Simulation summary

BaZrIn6 (P4/mmm), under uniaxial strain of -1% in the [001] direction / DFT (PBEsol) / density of electronic states g(E) within roughly 0.2 eV on either side of the Fermi level: 0.496 states/eV per atom / E_strain: 0.798 meV per atom / tension-positive uniaxial stress: -0.686 GPa
LiCdN (P21/c) / DFT (PBEsol) / enthalpy of formation: 0.01 eV atom⁻¹
MnAuP (P-62m), on the lattice of MnNiP / DFT (PBEsol) / mean nearest-neighbour distance: 2.177 Å / mean distance between the gold site and the 4 closest atoms: 2.222 Å
HfTaNbZrO8 (Cmm2), under uniaxial strain of +2% in the [100] direction / PET-OMat-S (machine-learned potential) / E_strain: 5.205 meV per atom / tension-positive uniaxial stress: 6.404 GPa
Ba2PbSnO6 (P4/mmm) / DFT (PBEsol) / volumetric mass density: 7.723 g/cm3 / mean nearest-neighbour distance: 2.255 Å / unit-cell edge length a: 4.213 Å / unit cell dimension c: 8.437 Å / mean distance between the lead site and the 6 closest atoms: 2.131 Å
ScGaO3 (R32) / SevenNet-l3i5 (machine-learned potential) / atomic volume: 11.0 A^3/atom
CaAl2HfO6 (P4/mmm) / MS2 (remark: doubtful: it includes the strain energy of another functional's geometry) / enthalpy of formation: -2.96 eV atom⁻¹
Ge5Sn (P2/m) / SevenNet-l3i5 (machine-learned potential) / atomic volume: 25.5 A^3/atom
orthorhombic ferrous disulfide, biaxial ε_∥ = -2%, (001) plane / DFT (PBEsol) (remark: doubtful) / direction-averaged hole mass m_h (harmonic mean): 1.345 m₀
TlPbBr3 (Pm-3m) / SevenNet-l3i5 (machine-learned potential) / minimum optical phonon frequency ω_min at the Γ point (imaginary modes negative): -39.87 1/cm
orthorhombic indium(II) sulfide, relaxed from the Pnnm structure / DFT (PBEsol) / enthalpy of formation: -0.55 eV atom⁻¹ [expt.: formation enthalpy = -138.1 kJ/mol (298.15 K)]
Pb2CGe (P-4m2), +0.75% shear, axes [001] and [100] / DFT (PBE) / mean nearest-neighbour distance: 2.486 Å / minimum first-shell distance around C: 2.403 Å / longest center-to-vertex distance in the C coordination polyhedron: 2.408 Å
Ga2AlN3 (P3m1), P3m1 order with 33% unlike pairs / PET-MAD-S 1.6 (machine-learned potential) / enthalpy of formation: -1.00 eV atom⁻¹
vanadium(IV) selenide, two-dimensional crystal / DFT (r2SCAN) / density of electronic states g(E) within roughly 0.2 eV on either side of the Fermi level: 0.436 states/eV per atom / spin polarisation of the electronic states near the Fermi level: 82.08 % / largest atomic spin magnetic moment: 1.346 Bohr magnetons
BST 50/50 (P4mm) / DFT (PBEsol) / atomic volume: 12.3 A^3/atom
W4SeS7 (Cm), -2.4% biaxial strain in the (100) plane, other dimensions held / PBE+D3(BJ) / direction-averaged hole mass m_h (harmonic mean): 0.750 m₀ / E_strain: 20.32 meV per atom / mean biaxial stress (tension positive): -7.883 GPa
Al2NP (P3m1), -2% biaxial strain in the (0001) plane / DFT (PBEsol) / E_strain: 8.098 meV per atom / mean biaxial stress (tension positive): -4.573 GPa
PtNi3Cu2Al4 (P3m1) / PET-OMat-S (machine-learned potential) / enthalpy of formation: -0.45 eV atom⁻¹
Pb4SnS5 (I4/mmm) / hybrid DFT (HSE06) / calculated electronic band gap: 0.49 eV [expt.: Pb0.8Sn0.2S (alloy, Pnma): band gap = 1.22 eV (295 K, diffuse reflectance)]
SnSiSe4 (C2), -0.5% biaxial strain in the (001) plane / DFT (PBEsol) / E_strain: 0.238 meV per atom / mean biaxial stress (tension positive): -0.225 GPa
TiVI6 (P-31m), under uniaxial strain of -0.5% in the [0001] direction / LDA (VWN) / calculated electronic band gap: 0.00 eV
GeSiO4 (Cm), biaxial ε_∥ = -3%, (100) plane / HSE06@PBE / calculated electronic band gap: 6.02 eV
W3MoTe8 (Pm), under uniaxial strain of -3% in the [100] direction / PBE+D3(BJ) / atomic volume: 24.4 A^3/atom
SbBN2 (R3) / MACE-MPA-0+D3(BJ) (machine-learned potential) (remark: without LO-TO splitting) / maximum zone-center phonon frequency (no LO-TO splitting): 1071 1/cm